Computed values

PET-OMat-S (machine-learned potential) gives monoclinic Ga4Al2N4SbP in Cm, monoclinic (+3% biaxial strain in the (100) plane) a volume of 15.6 Å³/atom. r2SCAN gives L12 ScRh3 a volume of 14.8 Å³/atom. Experiment gives ScRh3 (Pm-3m) a volume of 14.81 Å³/atom (diffraction). r²SCAN+D3(BJ) gives SiP in P-3m1 (+0.5% biaxial strain in the (0001) plane) a volume of 20.5 Å³/atom. Measurements on unstrained SiP (Cmc21) find a volume of 20.64 Å³/atom (293 K, diffraction). r2SCAN predicts that Ba6SrCa2Zn3 in Cmm2 (-1.5% biaxial strain in the (001) plane) has a volume of 43.3 Å³/atom.